DFT results

When Na<sub>3</sub>LaH<sub>2</sub>O<sub>2</sub> (I4/mmm) is calculated with an estimate of Ce³⁺'s light (PBEsol ΔSCF and a learned potential's force constants, scaled to measurement), the estimated energy of Ce³⁺'s 5d-4f emission is 2.07 eV. We ran an estimate of Ce³⁺'s light (r²SCAN+U ΔSCF and a learned potential's force constants, scaled to measurement) on Cs<sub>7</sub>Ca<sub>2</sub>H<sub>11</sub> (I4/mmm) and found that its estimated energy of Ce³⁺'s 5d-4f emission is 2.01 eV. We ran an estimate of Ce³⁺'s light (r²SCAN+U ΔSCF and a learned potential's force constants, scaled to measurement) on Li8Ba3Sr3Si4N12 (P2) (site: Sr1) and found that its estimated energy of Ce³⁺'s 5d-4f emission is 1.88 eV. We ran an estimate of Ce³⁺'s light (r²SCAN+U ΔSCF and a learned potential's force constants, scaled to measurement) on YOBr (P4/nmm) and found that its estimated energy of Ce³⁺'s 5d-4f emission is 3.26 eV.